compound & space group & system & method & remark & result & measured \\
\hline
Mn2FeAl3 & P4/mmm, tetragonal & - & DFT (PBEsol) & - & magnetic moment per atom 0.7 μ_B/atom & - \\
BaTaNbO6 & Cm, monoclinic & uniaxial strain ∥ [001]: +0.75% & DFT (r2SCAN) & without LO-TO splitting & top zone-centre optical mode 849 cm^-1 & - \\
InGaV2O8 & C2/m, monoclinic & - & hybrid DFT (HSE06) & - & mean atomic volume 13 A^3/atom & - \\
NaZnTeH & R-3m & - & optB86b-vdW & - & reciprocal of the direction-averaged inverse hole effective mass 1.000 m_0 & - \\
Sc6SiGeC2 & Fm-3m, cubic & biaxial ε_∥ = +1.6%, (001) plane & DFT-LDA & - & DOS near E_F (about ±0.2 eV) 0.494 states/eV per atom; E_strain 7.876 meV atom⁻¹; average of the two in-plane principal stresses (tension taken as positive) 4.594 GPa & - \\
ZnAl2O4 spinel & Fd-3m & -1.5% uniaxial strain along [111] & DFT (PBEsol) & - & wavenumber of the lowest-lying optical phonon at the Brillouin zone centre (negative if imaginary) 188.2 cm^-1; average high-frequency dielectric constant 3.475; directionally averaged long-wavelength refractive index 1.864; refractive index difference n_e − n_o -0.011 & unstrained ZnAl2O4 (gahnite, Fd-3m): refractive index 1.8 (at 589 nm, approximate value) \\
PdNi2In & P4/mmm, tetragonal & - & DFT (r2SCAN) & - & formation enthalpy -0.2 eV per atom & - \\
SrLaAuSTe2 & Cmcm, orthorhombic & - & DFT (r2SCAN) & - & length of lattice vector a 4.415 Å; length of lattice vector b 14.66 Å; unit-cell edge length c 10.92 Å; volumetric mass density 6.683 g/cm^3; average nearest-neighbor distance 2.807 Å & - \\
CdSe & Fm-3m & +2% biaxial strain in the (001) plane & HSE12 & doubtful & calculated minimum direct band gap 2.060 eV & unstrained CdSe (hexagonal, P63mc): band gap 1.74 eV \\
TaNi & P21/m, monoclinic & - & DFT-LDA & - & formation enthalpy -0.2 eV per atom & - \\
ZnGaAlS2O2 & C2, monoclinic & biaxial ε_∥ = -2%, (001) plane & MGGAC & - & calculated minimum direct band gap 2.531 eV & - \\
PtPdSn & C2/m & - & PET-OMat-S (machine-learned potential) & - & wavenumber of the lowest-lying optical phonon at the Brillouin zone centre (negative if imaginary) 48.64 cm^-1 & - \\
chalcostibite CuSbS2 & Pnma & at 8 GPa & hybrid DFT (HSE06) & - & calculated minimum direct band gap 1.956 eV & CuSbS2 (Pnma) at ambient pressure: smallest direct gap 1.6 eV (300 K, optical absorption) \\
YNiHgGe2 & I-4m2, tetragonal & biaxial ε_∥ = +2.25%, (001) plane & DFT-LDA & - & DOS near E_F (about ±0.2 eV) 0.268 states/eV per atom; E_strain 7.332 meV atom⁻¹; average of the two in-plane principal stresses (tension taken as positive) 2.786 GPa & - \\
VWMo2S6Se2 & P1, triclinic & - & rVV10 & - & formation enthalpy -0.9 eV per atom & - \\
ZrSi2C3 & Imm2, orthorhombic & uniaxial strain ∥ [010]: +1.5% & PET-OMAD-S (machine-learned potential) & - & wavenumber of the lowest-lying optical phonon at the Brillouin zone centre (negative if imaginary) 177.4 cm^-1 & - \\
Au2N2C2SO & Pm, monoclinic & - & r2SCAN+D3(BJ) & - & formation enthalpy 0.1 eV per atom & - \\
BaSrPdAg & Amm2, orthorhombic & - & DFT (PBEsol) & - & DOS near E_F (about ±0.2 eV) 0.523 states/eV per atom; mean magnitude of the group velocity on the Fermi surface 4.903 10⁵ m/s; Hill-averaged shear modulus G_H 16.03 GPa; Hill-averaged Young's modulus 41.45 GPa; Poisson's ratio from the Hill-averaged bulk and shear moduli 0.293; longitudinal acoustic velocity (polycrystalline average) 2.989 km s⁻¹ & - \\
HfCoZn & Cmcm, orthorhombic & - & rev-vdW-DF2 & - & DOS near E_F (about ±0.2 eV) 0.546 states/eV per atom & - \\
MgSn2HgS4 & P2/m & - & DFT (r2SCAN) & - & mean atomic volume 22 A^3/atom & - \\
Sr2PtZn & R3m & - & DFT (PBEsol) & - & directionally averaged resistivity–mean free path product 21.49 10⁻¹⁶ Ω m²; in-plane ρ_0 × λ (⊥ c) 21.77 10⁻¹⁶ Ω m²; bulk resistivity × MFP, c direction 20.96 10⁻¹⁶ Ω m²; Poisson's ratio from the Hill-averaged bulk and shear moduli 0.328; longitudinal acoustic velocity (polycrystalline average) 2.693 km s⁻¹; polycrystalline shear wave velocity 1.364 km s⁻¹ & - \\
NiCu3Al2 & Cmmm, orthorhombic & - & hybrid DFT (HSE06) & - & calculated band gap 0.0 eV & - \\
YNi2Cu4 & I4/mmm, tetragonal & - & DFT (PBEsol) & - & ρ(300 K) 13 uOhm cm & - \\
Mo8CuAg & P-1, triclinic & - & DFT (PBEsol) & - & DOS near E_F (about ±0.4 eV) 0.891 states/eV per atom; Hill-averaged shear modulus G_H 72.71 GPa; Hill-averaged Young's modulus 198.2 GPa; highest Gamma-point phonon wavenumber of the calculated cell 242.8 cm^-1; energy of mixing ΔE_mix (reference states: Mo4Ag and Mo4Cu, both in space group I4/m) 10.61 meV atom⁻¹; Poisson's ratio from the Hill-averaged bulk and shear moduli 0.363 & - \\
LaCoRh & Imma, orthorhombic & - & PET-OMat-S (machine-learned potential) & not the ground state & mean atomic volume 18 A^3/atom & - \\
SnSiO4 & C2221, orthorhombic & - & DFT (r2SCAN) & - & length of lattice vector a 7.206 Å; length of lattice vector b 7.229 Å; unit-cell edge length c 7.417 Å; volumetric mass density 3.624 g/cm^3; average nearest-neighbor distance 1.677 Å & - \\
BaCaFe & P21/m, monoclinic & - & PBEsol+SOC & - & magnetic moment per atom 0.7 μ_B/atom & - \\
C3BrN & P21/m, monoclinic & - & HSE06+D3 & - & volumetric mass density 2.116 g/cm^3; average nearest-neighbor distance 1.300 Å; length of lattice vector a 5.298 Å; length of lattice vector b 6.494 Å; unit-cell edge length c 5.954 Å; β (conventional cell) 95.28 ° & - \\
zinc-blende SiGe & - & uniaxial strain ∥ [110]: +0.5% & DFT (r2SCAN) & - & calculated band gap 0.7 eV & Si0.5Ge0.5 (alloy, amorphous): optical gap 1.45 eV (film, hydrogenated a-Si,Ge:H, about 50 at.% Ge, glow discharge, Tauc plot) \\
delafossite AgInO2 & R-3m & -1% uniaxial strain along [11-20] & mBEEF & - & calculated band gap 0.7 eV & unstrained AgInO2 (3-layer polytype, R-3m): band gap 2.05 eV (powder, diffuse reflectance) \\
Mg3Au2Cu & Cmmm, orthorhombic & - & WC & - & DOS near E_F (about ±0.2 eV) 0.285 states/eV per atom & - \\
BAl4As4Sb & Imm2, orthorhombic & - & DFT-LDA & doubtful: it includes the strain energy of another functional's geometry & formation enthalpy -0.2 eV per atom & - \\